First-principles data

Q: What does r²SCAN+rVV10 give for SbGaSe2Te (space group Cm)?
A: The density of states within about 0.4 eV of the Fermi level is 0.264 states/eV per atom.

Task: estimate the DFT (PBEsol) result for a neutral S vacancy in Pb2SSe (space group No. 123) (periodic cell with 32 atoms).
Answer: mean outward shift of the defect site's first shell of neighbours -0.071 Å and largest shift of a host atom 0.448 Å

Q: What does DFT (PBEsol) give for a (11-20)-oriented ZnAl3C3 surface (space group No. 160) (d_slab = 8.4 Å)?
A: The work function is 4.90 eV.

Q: What does MACE-MPA-0 (machine-learned potential) give for a (11-20)-oriented TiAlO3 surface (space group No. 161) (d_slab = 5.0 Å)?
A: The surface energy is 1.10 J/m².

Q: What does DFT-LDA give for Cu2WS2Se2 (space group No. 3)?
A: The hole mass (harmonic mean over directions) is 0.771 m_e.

Task: estimate the HSE06 hybrid DFT result for rhombohedral MoS2.
Answer: computed smallest direct gap 2.265 eV

Q: What does MACE-MPA-0 (machine-learned potential) give for LaScTa2O8 (space group I-4)?
A: The energy of formation is -3.30 eV per atom.

Q: What does DFT-LDA give for PbGeO3 (space group No. 12)?
A: The hole mass (harmonic mean over directions) is 0.573 m_e.

Task: estimate the PET-OMat-S+D3(BJ) (machine-learned potential) result for InSbSTe2 (space group No. 160).
Answer: volume 28.3 Å³ per atom

Q: What does HSE06 hybrid DFT give for a Pb-on-Al substitution in ZnAl2O4 (space group No. 141) (1 out of 8)?
A: The computed widest gap near the Fermi level is 2.423 eV and the computed gap between filled and empty levels is 0.000 eV.

Task: estimate the rVV10 result for BN (space group No. 187).
Answer: volume 9.1 Å³ per atom
As measured, BN (F-43m) has a volume of 5.91 Å³/atom (diffraction).

Task: estimate the HSE06 hybrid DFT result for In2Ga3Al2As7 (space group No. 1).
Answer: computed widest gap near the Fermi level 1.339 eV and computed gap between filled and empty levels 1.339 eV

Task: estimate the DFT (PBE) result for a neutral Si vacancy (site 5 of 9) in Ge5Si9 (space group No. 160) (in the silicon-rich limit, using a cell of 42 atoms) (remark: doubtful: it includes the strain energy of another functional's geometry).
Answer: defect formation energy 2.33 eV

Task: estimate the rev-vdW-DF2 result for a (0001)-oriented α-Ga2O3 surface (space group No. 167) (d_slab = 4.5 Å).
Answer: ionization potential 6.30 eV

Q: What does r2SCAN meta-GGA give for a (0 0 1)-oriented orthorhombic ZnSb surface (d_slab = 4.0 Å)?
A: The electron affinity is 3.58 eV.

Q: What does r2SCAN meta-GGA give for LaCu2InO4 (space group No. 12)?
A: The volume is 15.9 Å³ per atom.